Q: What does PBEsol give for TaMoN2 [Imm2] (remark: without LO-TO splitting)?
A: The top zone-centre optical mode is 586 1/cm.

Task: estimate the SevenNet-l3i5 (machine-learned potential) result for Ru5Pt [R32] (remark: without LO-TO splitting).
Answer: top zone-centre optical mode 226 1/cm

Q: What does PBEsol give for CaSe [P63/mmc, hexagonal] (remark: without LO-TO splitting)?
A: The top zone-centre optical mode is 207 1/cm.
Experiment gives CaSe (Fm-3m) a highest zone-centre phonon of 168 cm⁻¹ (single crystal, infrared reflection).

Q: What does PBEsol give for C3Nb2Ti [Immm, orthorhombic] (remark: without LO-TO splitting)?
A: The top zone-centre optical mode is 650 1/cm.

Q: What does EAM (force field) give for NiAl5 [P4/mmm] (remark: without LO-TO splitting)?
A: The top zone-centre optical mode is 292 1/cm.

Task: estimate the r2SCAN result for alpha-Ti [P63/mmc, hexagonal] (remark: without LO-TO splitting).
Answer: top zone-centre optical mode 169 1/cm

Task: estimate the PBEsol result for Ni3Si [Pm-3m] (+1.6% uniaxial strain along [111]) (remark: without LO-TO splitting).
Answer: top zone-centre optical mode 336 1/cm

Q: What does PBEsol give for Al4As3Sb [I-42m] (remark: without LO-TO splitting)?
A: The top zone-centre optical mode is 368 1/cm.

Task: estimate the r2SCAN result for C2Ca [I4/mmm, tetragonal] ((100) in-plane biaxial strain of +2.4%) (remark: without LO-TO splitting).
Answer: top zone-centre optical mode 1889 1/cm
When unstrained C2Ca (I4/mmm) is measured, the highest zone-centre phonon is 1858 cm⁻¹ (Raman).

Q: What does PBEsol give for CSi [P3m1, trigonal] (+1% axial strain in the [1-100] direction) (remark: without LO-TO splitting)?
A: The top zone-centre optical mode is 909 1/cm.
As measured, unstrained CSi (3-layer polytype, F-43m) has a highest zone-centre phonon of 795 cm⁻¹ (Raman).

Task: estimate the PBEsol result for BeLiP [P4/nmm, tetragonal] (remark: without LO-TO splitting).
Answer: top zone-centre optical mode 625 1/cm

Task: estimate the PBEsol result for half-Heusler GePdTi (pressurized to 5 GPa) (remark: without LO-TO splitting).
Answer: top zone-centre optical mode 266 1/cm